With PBEsol, we obtain for Co2FeMn in Imm2 (under biaxial strain of -2.4% in the (001) plane) an average volume per atom of 11 A^3/atom. With r2SCAN, we obtain for Hf6C5 in C2/m an average volume per atom of 14 A^3/atom. Calculations on WZrSiGe in Pmm2 with r2SCAN yield an average volume per atom of 17 A^3/atom. Calculations on GaBP2 in R3m (under biaxial strain of +1% in the (0001) plane) with r2SCAN yield an average volume per atom of 16 A^3/atom. With PBEsol, we obtain for Ga2In2As3Sb in Cm an average volume per atom of 27 A^3/atom. Calculations on Pd3Zn3SnGe in Pm (+3.6% biaxial strain in the (001) plane) with PET-OMat-S (machine-learned potential) yield an average volume per atom of 16 A^3/atom. With PBE, we obtain for MnFeCuO4 in Imma an average volume per atom of 10 A^3/atom. With MACE-MPA-0 (machine-learned potential), we obtain for HfCdSi2O7 in C2 an average volume per atom of 13 A^3/atom. Calculations on ordered Sn0.25Si0.25Ge0.5 in P3m1 (under biaxial strain of +1.6% in the (0001) plane) with PET-OMat-S (machine-learned potential) yield an average volume per atom of 26 A^3/atom. Calculations on Pd2ThSi2 in I4/mmm (under biaxial strain of +0.8% in the (001) plane) with AM05 yield an average volume per atom of 18 A^3/atom. Calculations on aluminum antimonide (AlSb) in Pmmn (under biaxial strain of -0.8% in the (100) plane) with SevenNet-0 (machine-learned potential) yield an average volume per atom of 24 A^3/atom. Measurements on unstrained AlSb (F-43m) find a volume of 28.86 Å³/atom (diffraction). With PBE, we obtain for cubic barium zirconate in Pm-3m (R3m symmetry prior to optimization) an average volume per atom of 15 A^3/atom. Measurements on it find a volume of 14.73 Å³/atom (diffraction). Calculations on TlCsI3 in Pm-3m with SevenNet-l3i5 (machine-learned potential) yield an average volume per atom of 49 A^3/atom. Calculations on rock salt magnesium selenide in Fm-3m with AM05 yield an average volume per atom of 20 A^3/atom. Calculations on ordered Ti0.5Zr0.5N in P4/mmm (external pressure of 2 GPa) with r2SCAN yield an average volume per atom of 11 A^3/atom. Calculations on Nb2Ti2ZrHfN6 in P3m1 (under biaxial strain of -1.2% in the (0001) plane) with PBEsol yield an average volume per atom of 10 A^3/atom.